Calculated properties

As measured, unstrained LuH2 (cubic fluorite, Fm-3m) has a band gap of 0 eV (metallic, no gap). Within DFT-r2SCAN, cubic LuH2 (-1% biaxial strain in the (111) plane) is found to have a calculated band gap of 0.0 eV.

Within PBE0, Ga3As2Sb (space group P3m1) is found to have a calculated band gap of 1.0 eV.

Experiment gives BP (F-43m) a band gap of 2.0 eV (298 K). Within DFT-PBEsol, c-BP is found to have a calculated band gap of 1.1 eV.

When unstrained MoN (hexagonal, ordered, P63mc) is measured, the band gap is 0 eV (a metal, no gap). WC-type MoN (space group P-6m2) (-2% uniaxial strain along [1-100]) was studied in DFT (LDA), where its calculated band gap equals 0.0 eV.

When NiO (rocksalt (cubic), Fm-3m) is measured, the band gap is 4.3 eV. Within DFT-PBE, NiO (nickel oxide) (space group #194) is found to have a calculated band gap of 0.7 eV.

Cd3SeTe2 (space group #21) (-3% biaxial strain in the (100) plane) was studied in DFT-PBE, where its calculated band gap equals 0.0 eV.

Within DFT (LDA), YReRu2Si2 (space group Cmmm) is found to have a calculated band gap of 0.0 eV.

In4Se3S (space group #156) was studied in DFT-r2SCAN, where its calculated band gap equals 0.8 eV.

WNiSrBaO6 (space group #216) was studied in mBJ, where its calculated band gap equals 3.5 eV.

Within DFT-PBEsol, AlNO4 (space group #152) (+1.5% shear strain between [0001] and [1-100]) is found to have a calculated band gap of 5.5 eV.

In the lab, GeS0.25Se0.75 (alloy, Pnma) shows a band gap of 1.27 eV (nanostructure, diffuse reflectance). Within HSE06@PBE, Ge4SSe3 (space group #6) is found to have a calculated band gap of 1.2 eV.

YScAlN3 (yttrium scandium aluminum nitride) (space group #156) was studied in optB88-vdW, where its calculated band gap equals 0.4 eV.

GaGeSbTe4 (space group I-4m2) was studied in DFT-HSE06, where its calculated band gap equals 0.0 eV.

In experiments on CsI (Pm-3m) at ambient pressure, the band gap is 6.2 eV. Within GW (G0W0@LDA), B2 CsI (at 1.5 GPa) is found to have a calculated band gap of 5.9 eV.

Within LAK, In4AsSb3 (space group P-4m2) is found to have a calculated band gap of 0.0 eV.

Measurements on unstrained SnO (P4/nmm) find a band gap of 0.7 eV. Within DFT (LDA), SnO (space group R-3m) (on the lattice of NiO) is found to have a calculated band gap of 0.0 eV.